First-principles data

NbWMo2Se8 (Pmm2) / PBE+D3(BJ) / volume per atom: 20.0 A^3/atom
rutile-type MgF2 / PBE / volume per atom: 11.3 A^3/atom [experimental value: volume 10.88 Å³/atom (diffraction)]
AuSbAsBr (P3m1), at a pressure of 2 GPa / PBE / volume per atom: 24.1 A^3/atom
wurtzite ZnS, [11-20] axis strained uniaxially by -1% / Stillinger-Weber (force field) / volume per atom: 19.7 A^3/atom [experimental value: unstrained ZnS (P63mc): volume 19.81 Å³/atom (diffraction)]
In2PSb (R-3m) / BLYP / volume per atom: 27.3 A^3/atom
PbSi5Ge6 (P3m1) / MACE-MPA-0 (machine-learned potential) / volume per atom: 23.3 A^3/atom
alpha-Al2O3, -3.6% (0001) biaxial strain / SevenNet-0 (machine-learned potential) / volume per atom: 8.3 A^3/atom [experimental value: unstrained Al2O3 (R-3c): volume 8.47 Å³/atom (diffraction)]
Bi2RuAlO6 (Pmm2) / PBE / volume per atom: 12.3 A^3/atom